DFT results

Crystal & Space group & experiment & Functional & Result \\
\hline
monoclinic HfO$_2$ & P2$_1$/c, No. 14 & smallest direct gap = 5.61 eV (monoclinic, powder, 300 K, diffuse reflectance), band gap = 6.0 eV (monoclinic, approximate) & hybrid DFT (HSE06) & calculated least direct gap 5.77 eV; calculated band gap with spin-orbit coupling 5.69 eV \\
Ca4PbTi3O12 & P-1 & - & DFT (r2SCAN) & calculated least direct gap 2.63 eV \\
Zn$_4$Mg$_4$TeS$_7$ & P$\bar{4}$m2, No. 115 & - & DFT (r2SCAN) & calculated least direct gap 2.68 eV \\
γ-Ni$_2$SiO$_4$ & - & - & hybrid DFT (HSE06) & calculated least direct gap 5.26 eV \\
magnesium sulfide Mg$_3$S$_4$ & P$\bar{3}$m1, No. 164 & - & DFT (r2SCAN) & calculated least direct gap 2.15 eV \\
cesium potassium germanide CsK$_3$Ge$_9$ & I4mm, No. 107 & - & r²SCANh & calculated least direct gap 1.92 eV; density 3.60 g/cm³; energy above competing phases 35 meV/atom \\
Zn$_4$Sb$_2$O$_9$ & P$\bar{3}$c1, No. 165 & - & DFT (r2SCAN) & calculated least direct gap 2.12 eV \\
BeB$_{12}$N$_2$ & C2/c, No. 15 & - & r²SCAN+rVV10 & calculated least direct gap 2.67 eV \\
lead hafnium oxide PbHfO$_4$ & P2$_1$2$_1$2, No. 18 & - & hybrid DFT (HSE06) & calculated least direct gap 2.82 eV \\
copper zinc gallium oxide CuZn$_2$GaO$_4$ & Pmn2$_1$, No. 31 & - & hybrid DFT (HSE06) & calculated least direct gap 1.67 eV \\
BaB$_2$F$_8$ & P$\bar{4}$n2, No. 118 & - & hybrid DFT (HSE06) & calculated least direct gap 10.08 eV \\
BeGeN2 & Pna21 & BeGeN2 (Pmc21): band gap = 4.9 eV (powder, diffuse reflectance) & DFT (r2SCAN) & calculated least direct gap 4.05 eV \\
HfNF & P2$_1$/m, No. 11 & - & DFT (r2SCAN) & calculated least direct gap 2.72 eV \\
CdCaAsF & P4/nmm, No. 129 & - & hybrid DFT (HSE06) & calculated least direct gap 1.61 eV; calculated band gap with spin-orbit coupling 1.51 eV \\
YHSe & P6$_3$/mmc, No. 194 & - & hybrid DFT (HSE06) & calculated least direct gap 2.73 eV; calculated band gap with spin-orbit coupling 2.68 eV \\
palladium hafnium oxide PdHf$_3$O$_8$ & P1, No. 1 & - & hybrid DFT (HSE06) & calculated least direct gap 2.91 eV \\
InZnMgBiO$_6$ & Pna2$_1$, No. 33 & - & hybrid DFT (HSE06) & calculated least direct gap 2.20 eV; calculated band gap with spin-orbit coupling 2.22 eV \\
SnZn$_2$GeN$_4$ & Pmn2$_1$, No. 31 & - & hybrid DFT (HSE06) & calculated least direct gap 1.94 eV; calculated band gap with spin-orbit coupling 1.94 eV \\
Be3Ga8GeSi2B2As16 & P-4 & - & DFT (r2SCAN) & calculated least direct gap 0.94 eV \\
wurtzite ZnO & P63mc & band gap = 3.3 eV (hexagonal) & hybrid DFT (HSE06) & calculated least direct gap 2.53 eV \\
Tl2Ga4O9 & P63/mcm & - & hybrid DFT (HSE06) & calculated least direct gap 2.47 eV; calculated band gap with spin-orbit coupling 2.14 eV \\
Ge2Si2O7 & C2/c & - & hybrid DFT (HSE06) & calculated least direct gap 6.11 eV; calculated band gap with spin-orbit coupling 6.07 eV \\
thallium beryllium indium fluoride Tl$_2$BeIn$_4$F$_8$ & P$\bar{4}$n2, No. 118 & - & hybrid DFT (HSE06) & calculated least direct gap 2.47 eV; calculated band gap with spin-orbit coupling 2.15 eV \\
In$_2$Cd$_8$Tl$_3$Te$_5$F$_{11}$ & P$\bar{4}$m2, No. 115 & - & hybrid DFT (HSE06) & calculated least direct gap 1.65 eV; calculated band gap with spin-orbit coupling 1.42 eV \\
strontium zinc oxide SrZnO$_2$ & Pnma, No. 62 & SrZnO2 (Pnma): band gap = 3.95 eV (nanostructure, optical absorption edge) & hybrid DFT (HSE06) & calculated least direct gap 3.85 eV \\
CuBaSi$_2$BS$_7$ & P3$_1$, No. 144 & - & hybrid DFT (HSE06) & calculated least direct gap 2.05 eV \\
calcium lead titanium oxide Ca$_2$PbTiO$_6$ & R3, No. 146 & - & DFT (r2SCAN) & calculated least direct gap 2.49 eV \\
Sr5Cd3Sb3F7 & P4/nmm & - & hybrid DFT (HSE06) & calculated least direct gap 1.73 eV; calculated band gap with spin-orbit coupling 1.50 eV \\
ZnMg$_2$SeS$_2$ & Cmc2$_1$, No. 36 & - & hybrid DFT (HSE06) & calculated least direct gap 3.81 eV; calculated band gap with spin-orbit coupling 3.74 eV \\
cubic pyrochlore Y$_2$Ge$_2$O$_7$ & - & - & hybrid DFT (HSE06) & calculated least direct gap 5.31 eV; calculated band gap with spin-orbit coupling 5.19 eV \\
Li4Zn3Si2O8(O2) & C2221 & - & DFT (r2SCAN) & calculated least direct gap 2.48 eV \\
calcium cadmium hafnium oxide CaCdHf$_2$O$_6$ & P2$_1$/m, No. 11 & - & hybrid DFT (HSE06) & calculated least direct gap 5.04 eV; calculated band gap with spin-orbit coupling 5.00 eV \\